compound; symmetry; system; functional; a-axis lattice constant [angstrom]; unit-cell parameter c [angstrom]; crystal density [g cm⁻³]; average distance from each atom to its closest neighbor [angstrom]; min. Cu–1NN distance [angstrom]; maximum first-shell bond length around copper [angstrom]; experimental value
intermetallic LaCu2; P6/mmm; at 10 GPa; DFT (PBEsol); 4.193; 3.482; 8.330; 2.608; 2.421; 2.421; LaCu2 (P6/mmm) at ambient pressure: a = 4.345, c = 3.819 Å (diffraction)